Computed values

formula & symmetry & system & theory & mean atomic volume [Å³ per atom] & experimental value \\
\hline
Zr3TiO8 & C222, No. 21 & (100)-plane biaxial strain: -1.5% & PBEsol & 13.3 & - \\
Ga2TeSe & P-6m2, No. 187 & [1-100] axis strained uniaxially by +0.8% & PBE+D3(BJ) & 27.4 & - \\
diamond-cubic Ge & Fd-3m & at 2.5 GPa & PBE & 23.1 & Ge (Fd-3m) at ambient pressure: volume = 22.63 Å³/atom (298 K, diffraction) \\
Al4SbPS3 & P-6m2 & at 8 GPa & PBE+D3(BJ) & 18.7 & - \\
Ga2SeS & P-6m2, No. 187 & (0001)-plane biaxial strain: -1.2% & r2SCAN+rVV10 & 22.6 & - \\
SnGeBi2Te5 & R3m & - & LDA & 31.7 & - \\
tetragonal tungsten disilicide & - & [100] axis strained uniaxially by -0.75% & WC & 13.4 & unstrained WSi2 (I4/mmm): volume = 13.48 Å³/atom (diffraction) \\
VTaNbC3 & P3m1, No. 156 & - & r2SCAN & 10.5 & - \\